PET-OMAD-S (machine-learned potential) run on W₂NbCN₂ (C2, No. 5) finished: shear modulus (Hill average) = 205.0 GPa, Young's modulus (Hill average) = 515.1 GPa
PET-OMat-S (machine-learned potential) run on ordered CoAgSi₀.₅Ge₁.₅ (Pm, No. 6) finished: shear modulus (Hill average) = 33.64 GPa, Young's modulus (Hill average) = 90.48 GPa, highest zone-centre vibration of the computed cell = 333.1 cm⁻¹
PET-OMAD-S (machine-learned potential) run on Mo₂TaW₃B₂P₂ (Pm, No. 6) finished: shear modulus (Hill average) = 96.20 GPa, Young's modulus (Hill average) = 257.3 GPa, highest zone-centre vibration of the computed cell = 599.8 cm⁻¹, energy of mixing from W3Mo3B2P2 and W3Ta3B2P2 in the Amm2 structure = 5.676 meV/atom
SevenNet-0 (machine-learned potential) run on MgZnCd3O5 (Cm) finished: shear modulus (Hill average) = 26.27 GPa, Young's modulus (Hill average) = 72.57 GPa, highest zone-centre vibration of the computed cell = 494.6 cm⁻¹, energy of mixing from MgZn4O5 and MgCd4O5 in the Cm structure = 9.019 meV/atom, Poisson's ratio (Hill average) = 0.381, longitudinal speed of sound in a polycrystal = 4.939 km/s
PET-OMat-S (machine-learned potential) run on platinum palladium nickel silicide Pt₂PdNiSi₄ (Pm, No. 6) finished: shear modulus (Hill average) = 63.29 GPa, Young's modulus (Hill average) = 168.0 GPa, Poisson's ratio (Hill average) = 0.327
DFT-PBEsol run on Na6AsPS8 (P-4) (remark: doubtful: the cell is unstable against strain in DFT) finished: shear modulus (Hill average) = 7.73 GPa, Young's modulus (Hill average) = 21.07 GPa, Poisson's ratio (Hill average) = 0.363
PET-MAD-S 1.6 (machine-learned potential) run on ordered Cd₀.₂₅Hg₀.₂₅Mg₀.₃₇₅Zn₀.₁₂₅Se (Cm, No. 8) finished: shear modulus (Hill average) = 16.86 GPa, Young's modulus (Hill average) = 45.33 GPa, highest zone-centre vibration of the computed cell = 295.1 cm⁻¹, energy of mixing from CdHgZn2Se4 and CdHgMg2Se4 in the Pmm2 structure = 1.886 meV/atom
PET-OMat-S+D3(BJ) (machine-learned potential) run on BiSb₇Te₁₂ (R3m, No. 160) finished: shear modulus (Hill average) = 15.53 GPa, Young's modulus (Hill average) = 39.27 GPa, highest zone-centre vibration of the computed cell = 158.1 cm⁻¹, energy of mixing from Bi2Te3 and Sb2Te3 in the R-3m structure = 0.727 meV/atom, Poisson's ratio (Hill average) = 0.265, longitudinal speed of sound in a polycrystal = 2.694 km/s
rigid-ion Morse (force field) run on ordered Ba₀.₅Sr₀.₂₅Ca₀.₂₅TiO₃ (I4/mmm, No. 139) finished: shear modulus (Hill average) = 90.38 GPa, Young's modulus (Hill average) = 229.7 GPa, highest zone-centre vibration of the computed cell = 831.5 cm⁻¹, Poisson's ratio (Hill average) = 0.271, longitudinal speed of sound in a polycrystal = 7.354 km/s, transverse speed of sound in a polycrystal = 4.125 km/s
PET-MAD-S 1.6 (machine-learned potential) run on gallium vanadium selenide GaVSe₄ (I4̄, No. 82) finished: shear modulus (Hill average) = 12.16 GPa, Young's modulus (Hill average) = 29.81 GPa, elastic constant C11 = 29.11 GPa, elastic constant C12 = 3.96 GPa, elastic constant C13 = 17.33 GPa, elastic constant C33 = 41.43 GPa
DFT-PBEsol run on gallium aluminum phosphide GaAl₂P₃ (P3m1, No. 156) finished: shear modulus (Hill average) = 48.14 GPa, Young's modulus (Hill average) = 121.8 GPa, elastic constant C11 = 160.0 GPa, elastic constant C12 = 54.70 GPa, elastic constant C13 = 44.68 GPa, elastic constant C33 = 169.5 GPa
PET-MAD-S 1.6 (machine-learned potential) run on In3Ga2P3As2 (Cm) finished: shear modulus (Hill average) = 34.90 GPa, Young's modulus (Hill average) = 88.65 GPa, Poisson's ratio (Hill average) = 0.270, Vickers hardness (empirical estimate) = 5.270 GPa, longitudinal speed of sound in a polycrystal = 4.739 km/s, transverse speed of sound in a polycrystal = 2.661 km/s
DFT-PBEsol run on niobium vanadium oxide NbVO₅ (Cc, No. 9) finished: shear modulus (Hill average) = 60.48 GPa, Young's modulus (Hill average) = 153.8 GPa
PET-OMAD-S (machine-learned potential) run on molybdenum tungsten oxide Mo₂WO₉ (P3̄m1, No. 164) finished: shear modulus (Hill average) = 117.6 GPa, Young's modulus (Hill average) = 299.7 GPa, highest zone-centre vibration of the computed cell = 995.5 cm⁻¹, Poisson's ratio (Hill average) = 0.274, longitudinal speed of sound in a polycrystal = 8.480 km/s, transverse speed of sound in a polycrystal = 4.729 km/s
PET-OMat-S (machine-learned potential) run on CsGeBr₂Cl (Cm, No. 8) finished: shear modulus (Hill average) = 5.37 GPa, Young's modulus (Hill average) = 13.26 GPa, highest zone-centre vibration of the computed cell = 233.9 cm⁻¹, energy of mixing from CsGeCl3 and CsGeBr3 in the R3m structure = 1.127 meV/atom, Poisson's ratio (Hill average) = 0.235, longitudinal speed of sound in a polycrystal = 2.081 km/s
PET-OMat-S (machine-learned potential) run on ordered In₀.₄Ga₀.₆As (C2, No. 5) finished: shear modulus (Hill average) = 30.92 GPa, Young's modulus (Hill average) = 77.93 GPa, Poisson's ratio (Hill average) = 0.260, Vickers hardness (empirical estimate) = 4.669 GPa, longitudinal speed of sound in a polycrystal = 4.286 km/s, transverse speed of sound in a polycrystal = 2.440 km/s
Stillinger-Weber (force field) run on ordered CdSe₀.₁S₀.₁Te₀.₈ (Pm, No. 6) finished: shear modulus (Hill average) = 21.97 GPa, Young's modulus (Hill average) = 56.73 GPa, highest zone-centre vibration of the computed cell = 327.8 cm⁻¹, energy of mixing from Cd5STe4 and Cd5SeTe4 in the R3m structure = -0.403 meV/atom, Poisson's ratio (Hill average) = 0.291, longitudinal speed of sound in a polycrystal = 3.587 km/s
DFT-PBE run on calcium magnesium carbide CaMgC₄ (Cm, No. 8) finished: shear modulus (Hill average) = 16.30 GPa, Young's modulus (Hill average) = 44.61 GPa
MACE-MPA-0 (machine-learned potential) run on rock-salt zirconium carbide finished: shear modulus (Hill average) = 187.9 GPa, Young's modulus (Hill average) = 459.7 GPa, elastic constant C11 = 528.3 GPa, elastic constant C12 = 151.6 GPa, elastic constant C44 = 187.5 GPa, Poisson's ratio (Hill average) = 0.224; vs experiment: shear modulus 172 GPa (single crystal, 298 K), Young's modulus 382 GPa (cubic, 293 K), C11 470 GPa (rock salt (B1)), C12 98.7 GPa (rock salt, single crystal), C44 159.3 GPa (single crystal, 298 K, carbon-deficient, ZrC0.89 to ZrC0.94), Poisson's ratio 0.19 (298 K)
MACE-MPA-0 (machine-learned potential) run on ordered Zn₀.₅Cd₀.₅SnO₃ (R3, No. 146) finished: shear modulus (Hill average) = 35.58 GPa, Young's modulus (Hill average) = 97.75 GPa, highest zone-centre vibration of the computed cell = 585.1 cm⁻¹, energy of mixing from CdSnO3 and ZnSnO3 in the R-3 structure = 7.640 meV/atom, Poisson's ratio (Hill average) = 0.374, longitudinal speed of sound in a polycrystal = 5.129 km/s
PET-OMat-S+D3(BJ) (machine-learned potential) run on ordered Sb₂Se₀.₅Te₂.₅ (P2/m, No. 10) finished: shear modulus (Hill average) = 15.40 GPa, Young's modulus (Hill average) = 39.12 GPa, Poisson's ratio (Hill average) = 0.270
MEAM (force field) run on intermetallic Pd₂Ni₃ (Immm, No. 71) finished: shear modulus (Hill average) = 62.25 GPa, Young's modulus (Hill average) = 168.0 GPa
PET-OMat-S (machine-learned potential) run on ordered Sn₀.₅Ge₀.₅SeS (C2, No. 5) finished: shear modulus (Hill average) = 8.49 GPa, Young's modulus (Hill average) = 22.35 GPa, highest zone-centre vibration of the computed cell = 360.2 cm⁻¹, energy of mixing from SnGeS4 and SnGeSe4 in the I-4 structure = 1.688 meV/atom
EAM (force field) run on intermetallic TaTiMo₁₀ (I4/mmm, No. 139) finished: shear modulus (Hill average) = 111.9 GPa, Young's modulus (Hill average) = 290.8 GPa, highest zone-centre vibration of the computed cell = 283.3 cm⁻¹, energy of mixing from TiMo5 and TaMo5 in the P4/mmm structure = 8.804 meV/atom
DFT-PBEsol run on GaAlScLaO₆ (R3, No. 146) finished: shear modulus (Hill average) = 90.08 GPa, Young's modulus (Hill average) = 231.4 GPa, elastic constant C11 = 336.6 GPa, elastic constant C12 = 145.3 GPa, elastic constant C13 = 96.97 GPa, elastic constant C33 = 276.9 GPa
MACE-MPA-0 (machine-learned potential) run on ordered Sn₀.₅Ge₀.₂₅Si₀.₂₅O₂ (C2/m, No. 12) finished: shear modulus (Hill average) = 115.2 GPa, Young's modulus (Hill average) = 291.3 GPa, Poisson's ratio (Hill average) = 0.264, longitudinal speed of sound in a polycrystal = 7.705 km/s, transverse speed of sound in a polycrystal = 4.360 km/s, elastic Debye temperature = 656.3 K
PET-MAD-S 1.6 (machine-learned potential) run on zirconium titanium niobium nitride Zr₂TiNbN₄ (C2/m, No. 12) finished: shear modulus (Hill average) = 122.3 GPa, Young's modulus (Hill average) = 311.2 GPa, Poisson's ratio (Hill average) = 0.272, longitudinal speed of sound in a polycrystal = 7.439 km/s, transverse speed of sound in a polycrystal = 4.161 km/s, elastic Debye temperature = 617.3 K
DFT-PBEsol run on SnSi₂Ge₃ (P3m1, No. 156) finished: shear modulus (Hill average) = 43.17 GPa, Young's modulus (Hill average) = 107.0 GPa, elastic constant C11 = 128.8 GPa, elastic constant C12 = 40.65 GPa, elastic constant C13 = 33.12 GPa, elastic constant C33 = 145.9 GPa
SevenNet-l3i5 (machine-learned potential) run on ordered VTa₀.₅Nb₀.₅O₄ (Pm, No. 6) finished: shear modulus (Hill average) = 61.61 GPa, Young's modulus (Hill average) = 164.2 GPa, highest zone-centre vibration of the computed cell = 806.0 cm⁻¹, energy of mixing from VNbO4 and VTaO4 in the Pmn21 structure = 0.751 meV/atom
MEAM (force field) run on intermetallic FeCo₇ (P6̄m2, No. 187) finished: shear modulus (Hill average) = 77.86 GPa, Young's modulus (Hill average) = 207.3 GPa, highest zone-centre vibration of the computed cell = 305.4 cm⁻¹, energy of mixing from Co and Fe in the P63/mmc structure = -33.01 meV/atom, Poisson's ratio (Hill average) = 0.331, longitudinal speed of sound in a polycrystal = 5.959 km/s
optB88-vdW run on zinc-blende InAs (F-43m) (remark: doubtful) finished: shear modulus (Hill average) = 17.12 GPa, Young's modulus (Hill average) = 45.90 GPa, elastic constant C11 = 63.97 GPa, elastic constant C12 = 40.08 GPa, elastic constant C44 = 21.78 GPa, Poisson's ratio (Hill average) = 0.341; vs experiment: shear modulus 29.5 GPa (isotropic average of measured elastic constants), Young's modulus 74 GPa, C11 83.3 GPa, C12 45.26 GPa (zincblende, 298 K, n-type, ultrasound), C44 39.59 GPa (zincblende, 298 K, n-type, ultrasound), Poisson's ratio 0.3
PET-MAD-S 1.6+D3(BJ) (machine-learned potential) run on Hf2SeS3 (Cm) finished: shear modulus (Hill average) = 23.72 GPa, Young's modulus (Hill average) = 58.26 GPa, highest zone-centre vibration of the computed cell = 319.5 cm⁻¹, energy of mixing from HfS2 and HfSe2 in the P-3m1 structure = 3.297 meV/atom